compound; symmetry; system; functional; result; observed
lithium manganese oxide LiMnO2; No. 70; -0.75% biaxial strain in the (001) plane; RPBE; largest single-site spin moment (m_max) 3.379 μ_B; unstrained LiMnO2 (Pmmn): ordered moment = 3.69 μB (for Mn, 11 K, neutron powder diffraction)
CsLiTe2; P63/mmc; at 1.5 GPa; HSE; calculated band gap Eg 0.4 eV; -
indium hafnium oxide In2Hf2O7; No. 12; -; GGA-PBE; directional harmonic mean hole mass ⟨1/mh*⟩⁻¹ 2.097 mₑ; -
full-Heusler Ni2MnSb; -; -; GGA-PBEsol; heat of formation -0.1 eV atom⁻¹; -
SnWO5; Cc; at 4 GPa; r²SCAN; V/N 12 A^3/atom; -
ordered W0.5Mo0.5; No. 74; +2.4% uniaxial strain along [010]; PET-MAD-S 1.6 (machine-learned potential); V/N 16 A^3/atom; -
copper manganese chromium fluoride CuMnCrF6; No. 163; -; PBE+U; net magnetization 0.9 μB per atom; -
ordered NbAs0.5P0.5; No. 9; +1.6% biaxial strain in the (001) plane, other dimensions held; MACE-MPA-0 (machine-learned potential); "ΔE vs. the undeformed cell 11.72 meV per atom; average in-plane stress (tensile positive) 6.667 GPa"; -
ZnCdAsF; No. 187; at 6 GPa; GGA-PBE; electronic DOS in a window of about ±0.2 eV centered on the Fermi energy 0.131 states/eV per atom; -
AlVSe4; -; sheet, +0.75% biaxial strain in its plane; GGA-PBE; electron work function 5.6 eV; -
CuAl intermetallic; No. 221; -; GGA-PBE; V/N 13 A^3/atom; CuAl (C2/m): volume = 14.03 Å³/atom (diffraction)
HfMn6Sn6 intermetallic; No. 191; -; GGA-PBE; calculated band gap Eg 0.0 eV; -